Calculated properties

vdW-DF-cx run on potassium sulfide(111) surface (No. 225), 8.3 Å film finished: E_vac − E_VBM = 2.85 eV
DFT-LDA run on Zn2SSe(010) surface (No. 26), 20.5 Å film finished: E_vac − E_VBM = 5.99 eV
TPSS run on InAlN2 (P3m1), (11-20) surface, 9.8 Å film finished: E_vac − E_VBM = 5.13 eV
GGA-PBEsol run on hexagonal lanthanum oxide(0001) surface, 12.1 Å film finished: E_vac − E_VBM = 5.55 eV
BLYP+D3(BJ) run on RbTlTe(010) surface (No. 62), 10.2 Å film finished: E_vac − E_VBM = 3.21 eV
PW91 run on zinc-blende SiGe (F-43m), (110) surface, 9.9 Å film, hydrogen-capped finished: E_vac − E_VBM = 4.56 eV
r2SCAN+D3(BJ)-ATM run on 3R-tungsten disulfide, two-dimensional structure, 1 layer finished: E_vac − E_VBM = 5.93 eV; vs measured: WS2 (R3m): ionisation energy 5.74 eV (film, 1 layer)
DFT-LDA run on cesium hexafluorosilicate(110) surface (No. 225), 9.4 Å film finished: E_vac − E_VBM = 8.03 eV
r²SCAN run on trigonal Te (P3121), (0001) surface, 5.9 Å film finished: E_vac − E_VBM = 5.85 eV; vs measured: Te (P3121): ionisation energy 4.9 eV (sum of gap and electron affinity)
HSE06@PBE run on SnSi3(100) surface (No. 31), 10.1 Å film, hydrogen-capped finished: E_vac − E_VBM = 4.94 eV
revTPSS run on ScGaN2(010) surface (No. 59), 9.0 Å film finished: E_vac − E_VBM = 4.12 eV
r²SCAN run on yttrium scandate(010) surface (No. 11), 5.6 Å film finished: E_vac − E_VBM = 4.69 eV